DFT results

According to DFT (PBEsol), cubic TlBa2TeO6 [#225] has an average volume per atom of 15 A^3/atom.
According to r2SCAN+rVV10, orthorhombic ZnInPO4 [#33] has an average volume per atom of 15 A^3/atom.
At the DFT (r2SCAN) level, CaCoC [P42/mmc] shows an average volume per atom of 16 A^3/atom.
According to DFT (PBEsol), orthorhombic PtAlGe [#62] has an average volume per atom of 17 A^3/atom.
At the r2SCAN+rVV10 level, orthorhombic La3P2 [#71] shows an average volume per atom of 32 A^3/atom.
At the DFT (r2SCAN) level, orthorhombic KVOF4 [#33] shows an average volume per atom of 15 A^3/atom. Measurements on KVOF4 (P21/c) find a volume of 14.67 Å³/atom (diffraction).
According to DFT (r2SCAN), CaLa2Sn [P4/mmm] has an average volume per atom of 32 A^3/atom.
According to DFT (r2SCAN), tetragonal Li19Nb3Rh2Te5 [#99] has an average volume per atom of 21 A^3/atom.